Computed values

r2SCAN+D3(BJ)-ATM predicts that Te substituting for S (site 2 of 8) in Ag2CdZn3Ga2S8 (space group P1) (1 in 16) has a computed largest gap near E_F of 1.868 eV and a computed E_LUMO − E_HOMO of 1.868 eV.
HSE06 gives Bi substituting for Te (next to 2 Cd and 2 Hg) in Cd2HgZnTe4 (space group Amm2) (1 in 16) a computed E_LUMO − E_HOMO of 0.000 eV.
MACE-MPA-0 (machine-learned potential) predicts that the (100) Fe₂Ni₃Pt₂ surface (space group C2/m) (8.1 Å slab) has a surface formation energy of 2.32 J/m².
r2SCAN gives a neutral C interstitial in Ta3As (space group P1) (32-atom cell, As-rich) a ΔE_f of 0.66 eV.
HSE06 gives the (110) IrRh₄ surface (space group I4/m) (8.5 Å slab) an electronic DOS in a window of about ±0.2 eV centered on the Fermi energy of 1.017 states/eV per atom.
PBEsol gives Hf2ZrCrN4 (space group Pmmm) an electronic DOS in a window of about ±0.4 eV centered on the Fermi energy of 0.376 states/eV per atom, a spin polarization near the Fermi level of 7.82 %, a Voigt–Reuss–Hill shear modulus of 156.2 GPa, a Young's modulus E in the Hill approximation of 391.6 GPa, a largest atomic spin magnetic moment of 2.279 μ_B and a VRH Poisson's ratio of 0.254.
PBEsol gives a neutral gallium vacancy defect (Vac_Ga) (next to 8 Ga and 4 Sc) in Ga₆HfSc (space group P4/mmm) (pure-element reservoirs, 32-atom supercell) (remark: doubtful) a ΔE_f of 0.82 eV.
r2SCAN predicts that tellurium-site selenium (Se_Te) in HNa₃Te (space group P6₃/mmc) (1/6 substitution) has a unit-cell edge length a of 6.604 angstrom, a lattice constant c of 5.458 angstrom, a mean dopant–neighbour distance over the 12 closest atoms of 3.279 angstrom and a relative variation of the volume per atom of -2.232 %.
r2SCAN+SOC gives silicon-site lead (Pb_Si) (next to 4 Ge) in Ge₈Si₃Sn₃ (space group P1) (1/6 substitution) an electronic DOS in a window of about ±0.4 eV centered on the Fermi energy of 0.061 states/eV per atom.
PBEsol+DMFT predicts that gold-site mercury (Hg_Au) in Au₂CuTi (space group P4/mmm) (1/16 substitution) has a largest local d moment surviving at long times in the paramagnet of 0.516 μ_B and a max. instantaneous d moment of 1.706 μ_B.
LDA gives silicon-site indium (In_Si) (next to 3 Co and 1 Ni) in CoNiSi₃Ta (space group R3m) (1/12 substitution) an electronic DOS in a window of about ±0.4 eV centered on the Fermi energy of 0.249 states/eV per atom.
PBEsol gives the (010) MnP₂Rb₂S₆ surface (space group P2₁/c) (6.1 Å slab) an EA of 2.99 eV.
r2SCAN gives Ge₄VW (space group C2/m) a unit-cell edge length a of 8.814 angstrom, a b of 3.295 angstrom, a lattice constant c of 6.574 angstrom, a mass density of 9.846 g/cm³, an avg. NN distance r_NN of 2.653 angstrom and a ∠(a, c) of the conventional cell of 111.9 degrees.
PBEsol gives the (110) CoTeY₃ surface (space group P2₁/m) (10.4 Å slab) an electron work function of 3.24 eV.
LDA gives copper-site nickel (Ni_Cu) in chalcopyrite BCuS₂ (1/8 substitution) (remark: doubtful: it includes the strain energy of another functional's geometry) a substitution energy E_sub of 0.45 eV.
r2SCAN predicts that the (100) Ag₂BaGaSn surface (space group P4/nmm) (4.7 Å slab) has an avg. NN distance r_NN of 2.785 angstrom, a separation of the film's two opposite outermost atomic planes of 2.648 angstrom and a shortest interatomic contact of 2.574 angstrom.
rMS-RPBEl gives V2W2B3C (space group Cm) (remark: doubtful: it includes the strain energy of another functional's geometry) a ΔH_mix relative to VWB₂ (Amm2) and VWC₂ (Amm2) of 114.1 meV atom⁻¹.
r2SCAN predicts that the (101̄0) GeSi₂Ti₃Zr₃ surface (space group P6̄2m) (12.2 Å slab) has an electronic DOS in a window of about ±0.2 eV centered on the Fermi energy of 0.904 states/eV per atom.
HSE06+D3(BJ) gives a neutral sulfur vacancy defect (Vac_S) in BFS (space group Amm2) (pure-element reservoirs, 24-atom supercell) (remark: doubtful: it includes the strain energy of another functional's geometry) a ΔE_f of 4.36 eV.
LDA predicts that the (001) Cd₃Cl₂O₂ surface (space group P2₁/c) (14.9 Å slab) (remark: doubtful: it includes the strain energy of another functional's geometry) has a surface formation energy of 0.85 J/m².
PET-OMAD-S (machine-learned potential) gives a neutral arsenic antisite on the aluminum site (As_Al) (next to 6 As) in ordered AlP₀.₅As₀.₅ (space group R3̄m) (pure-element reservoirs, 32-atom supercell) a ΔE_f of 0.85 eV.
PET-OMAD-S (machine-learned potential) gives Au₅Sn (space group R32) a V/N of 17.8 Å3/atom. As measured, Au5Sn (R32) has a volume of 17.88 Å³/atom (diffraction).
WC predicts that the (112̄0) ordered Rb₀.₅K₀.₅AgTe surface (space group P3̄m1) (11.8 Å slab) has a valence band maximum below the vacuum level of 4.14 eV.
PBEsol predicts that the (11-20) surface of CeAl2Ge2 (space group P-3m1) (6.4 Å film) has an avg. NN distance r_NN of 2.619 angstrom, a separation of the film's two opposite outermost atomic planes of 4.542 angstrom and a shortest interatomic contact of 2.513 angstrom.
r2SCAN+rVV10 predicts that sulfur-site phosphorus (P_S) (site 1 of 2) in ordered CuGaS₁.₅Te₀.₅ (space group C2) (1/12 substitution) has a computed largest gap near E_F of 0.912 eV and a computed E_LUMO − E_HOMO of 0.000 eV.
PET-OMat-S (machine-learned potential) predicts that the (001) surface of HfTiN2 (space group I41/amd) (4.4 Å film) has a surface formation energy of 1.19 J/m².
HSE06 predicts that BaCl₄Pd (space group Pbcn) has a unit-cell edge length a of 6.966 angstrom, a b of 12.65 angstrom, a lattice constant c of 7.653 angstrom, a mass density of 3.799 g/cm³, an avg. NN distance r_NN of 2.454 angstrom and a shortest interatomic contact of 2.304 angstrom. When it is measured, a = 6.867, b = 12.588, c = 7.502 Å (diffraction, on the paper's own axes).
PBEsol gives the (101̄0) F₆LiOs surface (space group R3̄) (4.6 Å slab) an EA of 6.83 eV.
vdW-DF-cx gives a neutral native nitrogen interstitial (Nᵢ) in CCrN₃W₃ (space group P3m1) (pure-element reservoirs, 32-atom supercell) (remark: doubtful: it includes the strain energy of another functional's geometry) a ΔE_f of 3.34 eV.
rev-vdW-DF2 predicts that a neutral Nb vacancy (14-fold site) in Nb3Mo2 (space group I4/mmm) (25-atom cell) has an electronic DOS in a window of about ±0.4 eV centered on the Fermi energy of 0.905 states/eV per atom.
HSE06 gives the (112̄0) ordered YAs₀.₅Sb₀.₅ surface (space group P6₃/mmc) (8.3 Å slab) (remark: doubtful: it includes the strain energy of another functional's geometry) a surface formation energy of 1.09 J/m².
PBEsol predicts that the (010) Ni₂Si₂TiW surface (space group P2₁/m) (3.6 Å slab) has a surface formation energy of 2.60 J/m².